DFT results

r2SCAN meta-GGA predicts that a neutral N vacancy (site 2 of 3) in Hf4ZrN5 in R-3m (40-atom cell) has a density of states within about 0.4 eV of the Fermi level of 0.284 states/eV per atom.

DFT (PBEsol) gives ZrTiGeSi3 in C2 a lattice constant a of 4.970 Å, a lattice constant b of 8.499 Å, a lattice constant c of 5.046 Å, a density of 5.293 g/cm³, a mean distance to the nearest neighbour of 2.609 Å and a β of the conventional cell of 119.4 °.

r2SCAN+rVV10 predicts that BiSbTe$_{3}$ in P2/m, monoclinic has a calculated band gap of 0.23 eV.

DFT (PBEsol) predicts that tin on the aluminum site (site 3 of 4) in Al$_{4}$Ga$_{3}$As$_{4}$Sb$_{3}$ in Cm, monoclinic (1 in 12) has a lattice constant a of 7.228 Å, a lattice constant b of 4.174 Å, a lattice constant c of 23.93 Å, a mean distance from the doped site to its 4 nearest neighbours of 2.755 Å and a change in volume per atom of 1.396 %.

CHGNet 0.3.0 (machine-learned potential) gives the (110) surface of NiMnCoFe in P4mm, tetragonal (8.2 Å film) a surface energy of 1.15 J/m².

rev-vdW-DF2 gives the (010) surface of ordered WGe$_{0.5}$Si$_{1.5}$ in Amm2, orthorhombic (6.9 Å film) a work function of 4.56 eV.

DFT (PBE) gives Ba2HfZrO6 in P4/mmm a lattice constant a of 5.966 Å and a lattice constant c of 4.218 Å.

SevenNet-0 (machine-learned potential) gives selenium on the arsenic site (site 2 of 3) in ordered AlP$_{0.5}$As$_{0.5}$ in Pm, monoclinic (1 in 6) a substitution energy of -0.49 eV.

DFT-LDA gives neutral antisite tellurium on the chromium sublattice in a sheet of GeCrTe$_{3}$ (30-atom cell, from the pure elements) (remark: doubtful: it includes the strain energy of another functional's geometry) a formation energy of 0.78 eV.

DFT (PBEsol) predicts that neutral antisite hafnium on the titanium sublattice in TiHfSr$_{2}$O$_{6}$ in I4/m, tetragonal (40-atom cell) has a mean outward shift of the defect site's first shell of neighbours of 0.077 Å and a largest shift of a host atom of 0.144 Å.

r2SCAN meta-GGA predicts that cesium fluorosilicate in Fm$\bar{3}$m, cubic has a lattice constant a of 8.866 Å. In the lab, it shows a = 8.919 Å (298 K, powder X-ray diffractometer).

DFT-LDA predicts that indium on the aluminum site (site 1 of 3) in ordered Ga$_{0.25}$Al$_{0.75}$N in Pmc2$_{1}$, orthorhombic (1 in 12) (remark: doubtful: it includes the strain energy of another functional's geometry) has a substitution energy of 3.69 eV.

DFT (PBE) predicts that Mg$_{2}$Sr$_{2}$Li$_{2}$O$_{5}$ in P$\bar{3}$m1, trigonal has a calculated widest gap near the Fermi level of 3.244 eV and a calculated gap between filled and empty levels of 3.244 eV.

PBE+D3(BJ) gives vanadium on the tantalum site in WTaS$_{4}$ in P$\bar{6}$m2, hexagonal (1 in 4) a lattice constant a of 3.210 Å, a lattice constant c of 12.00 Å, a mean distance from the doped site to its 6 nearest neighbours of 2.387 Å and a change in volume per atom of -1.341 %.

r2SCAN meta-GGA gives Ru$_{5}$CoLu$_{2}$B$_{4}$ in Cmmm, orthorhombic a density of states within about 0.4 eV of the Fermi level of 0.604 states/eV per atom and an energy of mixing from LuCo3B2 and LuRu3B2 in the P6/mmm structure of 11.25 meV/atom.

r2SCAN meta-GGA predicts that an isolated sheet of litharge (lead monoxide) (2 layers) has an electron affinity of 2.09 eV.

LAK predicts that iron on the tantalum site in MoTaSe$_{4}$ in P$\bar{6}$m2, hexagonal (1 in 4) (remark: doubtful) has a density of states within about 0.4 eV of the Fermi level of 0.165 states/eV per atom.

DFT (PBEsol) gives Co$_{2}$WVSi$_{2}$ in Pmc2$_{1}$, orthorhombic a lattice constant a of 3.530 Å, a lattice constant b of 6.814 Å and a lattice constant c of 5.972 Å.

DFT-LDA predicts that the (0001) surface of ScInO3 in R-3 (14.3 Å film) has a calculated smallest direct gap of 2.815 eV.

DFT-LDA gives the (11$\bar{2}$0) surface of ZnCd$_{2}$MgO$_{4}$ in P3m1, trigonal (8.5 Å film) an ionization potential of 5.72 eV.

r2SCAN+D3(BJ)-ATM gives InCd$_{3}$ in Pm$\bar{3}$m, cubic a density of states within about 0.4 eV of the Fermi level of 0.316 states/eV per atom.

revPBE gives the (110) surface of CsCl-type PdLi (4.2 Å film) a surface energy of 0.83 J/m².

SevenNet-0 (machine-learned potential) gives the (010) surface of ZnCd$_{2}$SeTe$_{2}$ in Imm2, orthorhombic (6.5 Å film) a surface energy of 0.23 J/m².

DFT (PBEsol) predicts that the (001) surface of GaNb4Se8 in F-43m (10.4 Å film) has a mean distance to the nearest neighbour of 2.480 Å, a distance between the film's outermost nuclei of 8.183 Å and a shortest distance between two atoms of 2.434 Å.